Simulation summary

## LiRuCl6 (space group R-3)
SevenNet-l3i5 (machine-learned potential) results
remark: not the ground state
Hill shear modulus: 6.41 GPa
Hill-averaged Young's modulus: 16.22 GPa
c11: 19.59 GPa
c12: 6.29 GPa
c13: 6.53 GPa
c33: 27.33 GPa

## hexagonal graphite (C), shear strain of +1.2% between the [11-20] and [0001] directions
r2SCAN+rVV10 results
mean nearest-neighbour distance: 1.418 Å
smallest first-neighbour distance of carbon: 1.418 Å
longest C–neighbour distance in the first coordination sphere: 1.418 Å

## Pb2SnSeTe2 (space group Imm2)
r2SCAN+rVV10 results
V/N: 31.6 Å3/atom

## Ca2PdAu (space group Fm-3m), +1% biaxial strain in the (110) plane
PET-OMat-S (machine-learned potential) results
lowest q = 0 optical phonon frequency ν_opt (minus sign if imaginary): 41.88 cm⁻¹

## ScInN2 (space group P-4m2), +1.5% uniaxial strain along [001]
WC results
strain energy per atom: 0.728 meV per atom
longitudinal stress in uniaxial tension (+) or compression (−): 1.111 GPa

## YNi4Ga (space group Cmmm)
GAM results
ΔHf: -0.40 eV per atom

## CuInO2 (space group C2/m)
r2SCAN results
a: 5.736 Å
lattice constant b: 3.311 Å
c-axis lattice parameter: 6.101 Å
ρ_calc: 6.348 g/cc
mean nearest-neighbour distance: 1.923 Å
average nearest-neighbor distance around In (CN = 6): 2.187 Å

## Li3LaSb2 (space group P-3m1)
HSE06 results
lowest q = 0 optical phonon frequency ν_opt (minus sign if imaginary): 87.09 cm⁻¹

## CaPd3Ge (space group P4mm)
r2SCAN+D3(BJ)-ATM results
ρλ product along [001]: 16.48 10⁻¹⁶ Ω m²

## BaSn2S3 (space group I4/mmm)
r2SCAN results
V/N: 27.9 Å3/atom
expt.: BaSn2S3 (P21/m): volume 26.70 Å³/atom (diffraction)

## ordered Sn0.5Ge0.5S0.25Se0.75 (space group Pm), (001) plane strained biaxially by +3%
r2SCANh+SOC results
calculated Eg^dir: 1.672 eV

## BaSrZnAs2 (space group Cmc21)
HSE06 results
calculated VBM–CBM gap: 1.10 eV

## InMoO4F (space group C2/m), -1.5% uniaxial strain along [001]
r2SCAN+rVV10 results
remark: doubtful: it relaxed to a cell whose proportions differ from the given one's by over 8%
V/N: 15.8 Å3/atom

## ordered In0.25Al0.75As (space group I-42m)
LAK results
calculated VBM–CBM gap: 2.18 eV

## Pb2CdSnS4 (space group Pmm2)
optB86b-vdW results
remark: doubtful: it includes the strain energy of another functional's geometry
ΔHf: -0.63 eV per atom

## Ge2As2O (space group Cmc21)
PBEsol results
remark: doubtful: two programs disagree under PBEsol
ΔHf: -0.36 eV per atom